Relaxed structures from a DFT study of interstitial Al in PbSe (Fm-3m)

They can include metastable forms and reference structures, such as a clean host or a free molecule. Learned potentials proposed many of the starting structures, and made any amorphous part.

A periodic cell (AlPb27Se27, charge +3), relaxed in DD-RSH-CAM:
55
Lattice="9.2109 0 -9.2109 0 9.2109 -9.2109 9.2109 9.2109 0" pbc="T T T"
Se 9.198 9.2 -15.342
Se 12.417 12.476 -15.219
Se 15.238 15.178 -15.24
Al 13.822 13.851 -13.813
Se 15.221 12.469 -12.41
Se 12.397 15.178 -12.393
Se 9.292 6.13 -12.294
Se 12.297 9.088 -12.295
Pb 9.22 9.211 -12.282
Se 6.151 9.337 -12.271
Se 9.143 12.288 -12.281
Pb 6.406 6.423 -12.019
Pb 12.04 12.004 -12.046
Se 12.296 6.129 -9.288
Se 6.141 12.289 -9.278
Pb 9.213 0.007 -9.209
Pb 6.144 3.053 -9.174
Se 9.209 3.079 -9.213
Pb 3.049 6.144 -9.186
Pb 9.213 6.129 -9.209
Se 3.081 9.2 -9.225
Pb 6.139 9.211 -9.203
Se 9.211 9.192 -9.212
Pb 12.279 9.207 -9.221
Se 15.347 9.203 -9.199
Pb 9.21 12.267 -9.214
Se 9.211 15.341 -9.212
Se 6.129 6.13 -9.133
Se 12.279 12.283 -9.145
Pb 12.018 6.413 -6.402
Pb 6.378 12.004 -6.38
Se 6.174 2.996 -6.173
Pb 0.024 6.146 -6.163
Se 3.03 6.22 -6.18
Pb 3.057 9.198 -6.153
Se 12.27 9.333 -6.154
Pb 3.07 3.098 -6.143
Pb 9.17 3.051 -6.147
Pb 6.132 6.113 -6.13
Se 9.133 6.128 -6.127
Se 6.127 9.088 -6.127
Pb 9.201 9.205 -6.145
Pb 15.349 9.209 -6.142
Se 9.28 12.283 -6.144
Pb 0.036 3.053 -3.067
Pb 6.141 3.104 -3.072
Pb 3.082 6.114 -3.079
Pb 9.186 6.149 -3.05
Pb 6.154 9.204 -3.059
Se 9.224 9.203 -3.077
Pb 12.28 9.208 -3.073
Se 3.038 2.996 -3.04
Se 6.183 6.221 -3.03
Pb 3.064 3.053 -0.041
Pb 6.162 6.149 -0.028

A periodic cell (AlPb27Se27, charge +2, net moment 1 μB), relaxed in DD-RSH-CAM:
55
Lattice="9.2109 0 -9.2109 0 9.2109 -9.2109 9.2109 9.2109 0" pbc="T T T"
Pb 15.344 18.394 -15.356
Se 9.201 9.215 -15.343
Se 15.27 15.186 -15.266
Se 12.43 12.483 -15.206
Al 13.828 13.911 -13.805
Se 15.216 12.469 -12.418
Se 12.37 15.187 -12.361
Se 9.303 6.132 -12.297
Se 12.296 9.093 -12.291
Pb 9.213 9.203 -12.285
Se 6.144 9.332 -12.277
Se 9.142 12.274 -12.281
Pb 9.207 15.356 -12.268
Pb 12.276 18.395 -12.291
Pb 12.049 12.011 -12.053
Pb 6.441 6.412 -11.984
Se 12.296 6.132 -9.298
Se 6.141 12.275 -9.279
Pb 6.149 3.057 -9.175
Se 9.211 3.079 -9.213
Pb 9.21 6.146 -9.213
Se 3.08 9.217 -9.22
Pb 6.137 9.205 -9.209
Se 9.215 9.229 -9.208
Pb 12.279 9.201 -9.222
Se 15.348 9.22 -9.203
Pb 9.211 12.284 -9.21
Pb 6.154 15.355 -9.218
Se 9.212 15.351 -9.21
Pb 12.268 15.352 -9.206
Se 6.125 6.134 -9.122
Se 12.278 12.271 -9.142
Pb 11.989 6.397 -6.433
Pb 6.372 12.011 -6.373
Se 6.175 2.981 -6.172
Se 3.031 6.213 -6.179
Pb 3.054 9.183 -6.157
Pb 9.215 15.351 -6.154
Pb 3.069 3.098 -6.141
Pb 9.17 3.054 -6.149
Pb 6.109 6.099 -6.111
Se 9.123 6.131 -6.127
Se 6.129 9.094 -6.129
Pb 9.2 9.202 -6.144
Se 12.276 9.33 -6.149
Se 9.282 12.27 -6.145
Pb 0.037 3.057 -3.064
Pb 6.139 3.104 -3.071
Pb 3.101 6.098 -3.102
Pb 6.147 9.195 -3.066
Se 9.221 9.22 -3.075
Se 3.038 2.981 -3.037
Se 6.182 6.216 -3.032
Pb 3.063 3.055 -0.044
Pb 9.208 9.212 -0.004

A periodic cell (AlPb27Se27, charge +1), relaxed in DD-RSH-CAM:
55
Lattice="9.2109 0 -9.2109 0 9.2109 -9.2109 9.2109 9.2109 0" pbc="T T T"
Pb 9.162 9.2 -18.341
Pb 12.343 12.334 -18.332
Se 12.164 12.247 -15.378
Se 15.283 15.282 -15.387
Se 9.126 9.106 -15.346
Pb 9.128 12.199 -15.255
Pb 18.36 15.315 -15.316
Se 15.423 12.15 -12.368
Se 9.104 6.37 -12.347
Se 6.11 9.103 -12.333
Pb 3.117 9.198 -12.301
Se 12.237 9.175 -12.326
Pb 6.207 12.196 -12.33
Pb 12.237 12.282 -12.284
Pb 15.348 15.311 -12.309
Se 12.234 15.354 -12.272
Pb 9.23 9.254 -12.23
Se 9.295 12.371 -12.166
Pb 9.228 15.312 -12.228
Pb 10.057 3.823 -11.407
Se 6.125 6.114 -9.252
Se 15.285 9.158 -9.262
Se 2.987 9.271 -9.262
Se 6.083 12.249 -9.294
Se 12.188 12.313 -9.271
Pb 15.325 6.125 -9.203
Se 12.287 6.236 -9.177
Pb 6.079 9.149 -9.223
Se 9.134 9.178 -9.222
Pb 12.271 9.215 -9.193
Pb 15.263 12.216 -9.216
Pb 9.18 12.284 -9.222
Se 9.189 15.356 -9.223
Pb 12.246 15.361 -9.217
Pb 9.17 6.188 -9.054
Se 8.964 2.99 -8.906
Pb 5.949 12.21 -6.298
Se 6.035 2.992 -6.212
Pb 6.058 6.067 -6.189
Pb 3.026 9.147 -6.174
Se 6.062 9.144 -6.185
Pb 9.181 9.05 -6.212
Pb 15.297 9.137 -6.161
Se 12.195 9.155 -6.177
Pb 12.242 12.214 -6.197
Se 2.994 6.112 -6.126
Se 9.129 6.054 -6.114
Pb 12.256 6.123 -6.139
Se 9.088 12.151 -6.036
Al 8.459 11.579 -3.787
Se 3.347 2.984 -3.284
Se 6.131 6.053 -3.117
Pb 3.193 6.186 -3.085
Pb 6.035 9.049 -3.067
Se 9.123 9.357 -3.126
